DFT results

Within DFT-PBEsol, the (100) face of BeSiTe$_{4}$Tl$_{2}$ [#121] (film thickness 12.5 Å) is found to have an E$_{vac}$ − E$_{CBM}$ of 4.80 eV.
Within TPSS, Al incorporated on the Zn sublattice (AlZn) (site 2 of 3) in Mg$_{2}$O$_{7}$Zn$_{5}$ [#166] (with 20% aluminum) (remark: doubtful) is found to have a total magnetic moment per cell of 0.100 Bohr magnetons and a largest single-site spin moment (m$_{max}$) of 0.031 Bohr magnetons.
The (100) face of Au$_{4}$CeZn$_{2}$ [#139] (film thickness 10.4 Å) was studied in rVV10, where its magnetic moment per atom equals 0.14 μ_B/atom.
Within DFT-r2SCAN, Al$_{2}$In$_{4}$N$_{4}$PSb [#8] is found to have a mass per unit volume of 5.660 g/cc, an average nearest-neighbour interatomic distance of 2.088 Å, a cell parameter a of 6.512 Å, a b-axis lattice constant of 10.66 Å, a cell length c of 6.506 Å and a conventional unit cell angle β of 110.3 degrees.
Within PET-MAD-S 1.6 (machine-learned potential), Pd2AsTe [P21/c] is found to have a volume per atom of 19.8 Å3/atom.
Within DFT-HSE06, neutral antisite Pt on the Au sublattice (PtAu) in Au$_{2}$Cu$_{3}$Pt$_{2}$ [#2] (relative to the pure elements, supercell of 28 atoms) (remark: doubtful: it includes the strain energy of another functional's geometry) is found to have an energy of formation of -0.21 eV.
A neutral Sc monovacancy (VSc) (14-fold site) in Mg$_{5}$Sc$_{3}$ [#65] (supercell of 32 atoms) was studied in DFT-r2SCAN, where its average displacement of first-nearest-neighbor atoms away from the defect site equals -0.045 Å and its maximum host-atom displacement equals 0.268 Å.
Neutral antisite N on the C sublattice (NC) in C$_{6}$FeMn$_{2}$N$_{6}$ [#162] (relative to the pure elements, supercell of 30 atoms) was studied in DFT-PBEsol, where its energy of formation equals 0.61 eV.
MnFe3Co [Cm] was studied in MACE-MPA-0 (machine-learned potential) (remark: without LO-TO splitting), where its highest Γ-point phonon frequency equals 258 1/cm.
Within DFT-r2SCAN, V substituting for W (site 2 of 3) in Ta3W3C2N4 [P3m1] (8.33% V) is found to have a near-Fermi-level density of states (DOS, window half-width ≈ 0.4 eV) of 0.131 states/eV per atom.
Within DFT-HSE06, the (11$\bar{2}$0) face of Ag$_{3}$InMg$_{2}$ [#164] (film thickness 4.7 Å) (remark: doubtful: it includes the strain energy of another functional's geometry) is found to have an E$_{surf}$ of 0.75 J/m².
Within DFT-r2SCAN, Ni3B [I-4] is found to have a near-Fermi-level density of states (DOS, window half-width ≈ 0.4 eV) of 0.829 states/eV per atom.
Sc incorporated on the W sublattice (ScW) in monoclinic magnesium tungstate (1 out of 4) was studied in TPSS (remark: doubtful: it includes the strain energy of another functional's geometry), where its substitution energy equals 3.31 eV.
Within DFT-r2SCAN, the (101) face of iron indium selenide (FeIn$_{2}$Se$_{4}$) [#121] (film thickness 10.3 Å) is found to have a magnetic moment per atom of 0.57 μ_B/atom.
A neutral native Sr interstitial (Sr$_\text{i}$) in O$_{5}$Sr$_{2}$Ti$_{2}$ [#123] (relative to the pure elements, supercell of 36 atoms) was studied in r2SCAN+SOC (remark: doubtful: it includes the strain energy of another functional's geometry), where its energy of formation equals 7.82 eV.
Within DFT-r2SCAN, Al$_{2}$Sc$_{2}$Zn [#127] is found to have a volume per atom of 19.0 Å3/atom.
Within vdW-DF-cx, Mg incorporated on the Sn sublattice (MgSn) in Ca$_{3}$CoIn$_{3}$Sn$_{2}$ [#189] (1 out of 6) is found to have a near-Fermi-level density of states (DOS, window half-width ≈ 0.4 eV) of 0.593 states/eV per atom.
The (001) face of Co$_{2}$Fe$_{2}$Mn [#69] (film thickness 9.9 Å) was studied in DFT-r2SCAN, where its E$_{surf}$ equals 2.35 J/m².
A thin (0001)-oriented layer of IrO$_{6}$Ru$_{2}$ (roughly 8 Å in thickness, a {111} face of the cubic parent, outermost oxygen substituted with sulfur) was studied in DFT-PBEsol, where its work function Φ equals 5.04 eV.
The (100) face of Co$_{2}$Si$_{2}$W [#139] (film thickness 5.3 Å) was studied in DFT-HSE06, where its work function Φ equals 4.93 eV.
Within vdW-DF2, MnGa4 [Im-3m] is found to have a near-Fermi-level density of states (DOS, window half-width ≈ 0.4 eV) of 0.414 states/eV per atom and a largest single-site spin moment (m$_{max}$) of 0.954 Bohr magnetons. Experimentally, MnGa4 (Im-3m) has an ordered moment of 0.8 μB (cubic PtHg4 type, for Mn, 1.5 K, neutron powder diffraction).
Within DFT-PBEsol, Ru$_{5}$V$_{7}$ [#65] is found to have a Debye temperature Θ$_{D}$ from the average sound velocity of 500.6 K.
Br$_{2}$GeLa$_{2}$ [#12] was studied in rev-vdW-DF2, where its volume per atom equals 33.2 Å3/atom.
A (110) film of Au2Al (about 8 Å thick, with Ga for the outermost Al) was studied in DFT (LDA) (remark: doubtful), where its near-Fermi-level density of states (DOS, window half-width ≈ 0.2 eV) equals 0.325 states/eV per atom.